DFT results

1. hexagonal boron nitride (No. 187), -2.4% biaxial strain in the (0001) plane: r2SCAN+rVV10 computed energy gap 5.02 eV [measured: unstrained BN (P-6m2): optical gap = 6.04 eV (deep-UV cryogenic micro-photoluminescence of the exciton)]
2. tetragonal Nb3SnPb2O9 (No. 123): SevenNet-l3i5 (machine-learned potential) elastic tensor component C44 36.11 GPa, Voigt-Reuss-Hill Poisson ratio ν_VRH 0.351, longitudinal wave speed cL in a polycrystal 5.652 km s⁻¹, polycrystalline shear wave velocity 2.707 km s⁻¹, θD from the mean sound velocity 377.0 K